Simulation summary

CsBeSbSe3 in Cmc2_1 | r2SCAN+rVV10 | cell volume per atom: 28.6 Å3/atom
PrNiGe2 (praseodymium nickel germanide) in Cmcm | PBE | cell volume per atom: 19.2 Å3/atom
W4ReSi3 (tungsten rhenium silicide) in I4/mcm | r²SCAN | cell volume per atom: 14.1 Å3/atom
Er2AlSi2 (erbium aluminum silicide) in Immm | PBE | cell volume per atom: 19.9 Å3/atom; vs lab value: volume 19.56 Å³/atom (diffraction)
Ba3MnRu2O9 in P-3m1 | r2SCAN+U | cell volume per atom: 13.3 Å3/atom
LiV2F5 in I41/amd | r2SCAN+U | cell volume per atom: 13.5 Å3/atom
V4MoGaC4 (vanadium molybdenum gallium carbide) in P-6m2, spin-restricted | r²SCAN | cell volume per atom: 10.4 Å3/atom
Tl3AgSe2 (thallium silver selenide) in P2_1/m | r²SCAN | cell volume per atom: 29.7 Å3/atom